Calculated properties

Calculations on Cd<sub>5</sub>Se<sub>4</sub>Te<sub>4</sub>Zn<sub>3</sub> (space group R3m) with BEEF-vdW (remark: doubtful: it includes the strain energy of another functional's geometry) yield an E<sub>f</sub> of -0.5 eV/atom.
Calculations on AlLiScZn (space group F-43m) with SCAN yield a theoretical energy band gap of 0.0 eV.
With PBEsol, we obtain for F<sub>6</sub>KLiZr (space group P312) (remark: doubtful) a direction-averaged hole mass m<sub>h</sub> (harmonic mean) of 7.491 m₀.
Calculations on NOP (space group I2<sub>1</sub>2<sub>1</sub>2<sub>1</sub>) (-1.6% [100] uniaxial strain) with r2SCAN yield a strain-induced change in total energy of 1.044 meV atom⁻¹ and a longitudinal stress in uniaxial tension (+) or compression (−) of -1.665 GPa.
With HSE06, we obtain for BaSi<sub>2</sub> (space group P6/mmm) (+1% [11-20] uniaxial strain) (remark: without LO-TO splitting) a maximum zone-center phonon frequency (no LO-TO splitting) of 448 cm-1. As measured, BaSi2 (orthorhombic, Pnma) has a highest zone-centre phonon of 486 cm⁻¹ (film, Raman microscopy).
With PBEsol, we obtain for Al<sub>5</sub>AsP<sub>2</sub>Sb<sub>2</sub> (space group R3m) ((0001) plane strained biaxially by -2%) a strain-induced change in total energy of 8.955 meV atom⁻¹ and an average of the two in-plane principal stresses (tension taken as positive) of -3.047 GPa.
Calculations on Cd2HgS2Se (space group P1) with PET-OMat-S+D3(BJ) (machine-learned potential) yield a shear modulus (VRH average) of 19.04 GPa, an aggregate Young's modulus Y (VRH) of 49.19 GPa, a frequency of the highest optical mode at Γ in the computed cell of 313.9 cm-1, a mixing energy relative to Hg<sub>3</sub>S<sub>2</sub>Se and Cd<sub>3</sub>S<sub>2</sub>Se in the C2 structure of 11.70 meV atom⁻¹, a Poisson's ratio from the Hill-averaged bulk and shear moduli of 0.292 and a longitudinal sound speed in the polycrystalline material of 3.076 km s⁻¹.
With SCAN, we obtain for Rh<sub>3</sub>Ti<sub>2</sub>Y (space group P4/mmm) an E<sub>f</sub> of -0.9 eV/atom.
With r2SCAN, we obtain for GaIn3Sb3As (space group Pmm2) a theoretical energy band gap of 0.0 eV.
With HSE06, we obtain for RhSSc (space group F-43m) a V/N of 17 Å³ per atom.
Calculations on InScTe<sub>2</sub> (space group R-3m) with LDA yield a theoretical energy band gap of 0.0 eV.
With PBEsol, we obtain for half-Heusler AuScSn (space group F-43m) a V/N of 22 Å³ per atom. As measured, it has a volume of 22.04 Å³/atom (diffraction).
Calculations on CuPdRhTi (space group Pmmm) with r2SCAN yield a transverse elastic wave velocity in the polycrystal of 3.045 km s⁻¹ and a Debye temperature from elastic constants of 423.1 K.
With r²SCAN+D3(BJ), we obtain for HfSe<sub>5</sub>TeTiZr (space group P1) (remark: without LO-TO splitting) a maximum zone-center phonon frequency (no LO-TO splitting) of 256 cm-1.
Calculations on CaLa<sub>3</sub>Pd<sub>2</sub>Zn<sub>4</sub> (space group C2) with PBEsol yield an electronic density of states near the Fermi level (within about 0.4 eV) of 0.660 states/eV per atom, a shear modulus (VRH average) of 27.22 GPa, an aggregate Young's modulus Y (VRH) of 71.84 GPa, a frequency of the highest optical mode at Γ in the computed cell of 243.0 cm-1, a mixing energy relative to Ca<sub>2</sub>PdZn<sub>2</sub> and La<sub>2</sub>PdZn<sub>2</sub> in the Immm structure of 6.925 meV atom⁻¹ and a Poisson's ratio from the Hill-averaged bulk and shear moduli of 0.319.
Calculations on PtSeTe (space group P-3m1) (-2.25% [1-100] uniaxial strain, lateral dimensions fixed) with r²SCAN+D3(BJ) yield a wavenumber of the lowest-lying optical phonon at the Brillouin zone centre (negative if imaginary) of 36.97 cm-1.
Calculations on Ga2BAlN3As (space group Pm) with r2SCAN yield a lattice constant a of 5.248 Å, a unit-cell edge length b of 3.234 Å, a lattice parameter c of 5.592 Å, a density ρ of 5.149 g/cm³, an avg. NN distance r<sub>NN</sub> of 1.818 Å and a conventional unit-cell parameter β of 91.32 degrees.
Calculations on MgO<sub>3</sub>Sn (space group P2<sub>1</sub>/m) ((001) plane strained biaxially by +3%) with rVV10 yield a strain-induced change in total energy of 9.640 meV atom⁻¹ and an average of the two in-plane principal stresses (tension taken as positive) of 3.543 GPa.
Calculations on Cu<sub>3</sub>Ir<sub>2</sub>Pt (space group P-6m2) ((0001) plane strained biaxially by +0.75%) with r2SCAN yield a wavenumber of the lowest-lying optical phonon at the Brillouin zone centre (negative if imaginary) of 41.62 cm-1.
With r2SCAN, we obtain for TiO (space group P-62m) (-2.4% biaxial strain in the (10-10) plane, other dimensions held) an avg. NN distance r<sub>NN</sub> of 1.980 Å, a shortest center-to-vertex distance in the Ti coordination polyhedron of 1.937 Å and a distance from titanium to the furthest atom in its first coordination sphere of 2.065 Å.
With HSE06, we obtain for Cs2LiTlCl6 (space group Fm-3m) (+0.5% biaxial strain in the (001) plane) a theoretical smallest direct gap of 2.835 eV.
With PBEsol+DMFT, we obtain for CSiVW (space group Pmm2) a maximum dynamically screened moment of a d shell in the paramagnetic state of 0.215 μ_B, a maximum equal-time d-shell moment of 1.817 μ_B and an effective mass enhancement of 1.156.
Calculations on Sc<sub>3</sub>SrZn<sub>2</sub> (space group P4/mmm) with PET-OMAD-S (machine-learned potential) yield a V/N of 23 Å³ per atom.
With HSE06, we obtain for GaLi<sub>2</sub> (space group Cmcm) (+1% [010] uniaxial strain) an electronic density of states near the Fermi level (within about 0.2 eV) of 0.197 states/eV per atom, a strain-induced change in total energy of 0.250 meV atom⁻¹ and a longitudinal stress in uniaxial tension (+) or compression (−) of 0.433 GPa.
With r2SCAN, we obtain for Ta<sub>5</sub>V (space group P4/mmm) a wavenumber of the lowest-lying optical phonon at the Brillouin zone centre (negative if imaginary) of 55.11 cm-1.
Calculations on Ge<sub>2</sub>LaNi<sub>2</sub> (space group I4/mmm) with PET-OMAD-S (machine-learned potential) yield a wavenumber of the lowest-lying optical phonon at the Brillouin zone centre (negative if imaginary) of 58.51 cm-1.
Calculations on AsCd<sub>4</sub>CsP<sub>2</sub> (space group P4/mmm) with SevenNet-0+D3(BJ) (machine-learned potential) yield a B<sub>0</sub> of 29 GPa.
Calculations on CsI<sub>2</sub>Li (space group P4/nmm) with PET-MAD-S 1.6 (machine-learned potential) yield a single-crystal elastic constant C44 of 3.36 GPa and a Poisson's ratio from the Hill-averaged bulk and shear moduli of 0.291.
With PET-OMAD-S (machine-learned potential), we obtain for LuO<sub>4</sub>W (space group P2/c) (external pressure of 20 GPa) a wavenumber of the lowest-lying optical phonon at the Brillouin zone centre (negative if imaginary) of -114.8 cm-1.
With PBEsol, we obtain for Al<sub>8</sub>As<sub>6</sub>PSb (space group R3m) (remark: without LO-TO splitting) a maximum zone-center phonon frequency (no LO-TO splitting) of 434 cm-1.
With TASK, we obtain for In<sub>2</sub>O<sub>11</sub>Si<sub>4</sub> (space group P-1) (remark: doubtful) a direction-averaged hole mass m<sub>h</sub> (harmonic mean) of 8.721 m₀.
With LDA, we obtain for MoNZr (space group P4/nmm) an electronic density of states near the Fermi level (within about 0.2 eV) of 0.431 states/eV per atom.